Simulation summary

Compound	Symmetry	System	Theory	Volume [Å3/atom]	experiment
SnPtS₄	P3m1, #156	-	PBE+D3(BJ)	20	-
rutile SnO2	P42/mnm	+1% biaxial strain in the (110) plane	rigid-ion Morse (force field)	12	unstrained SnO2 (P42/mnm): volume = 11.92 Å³/atom (diffraction)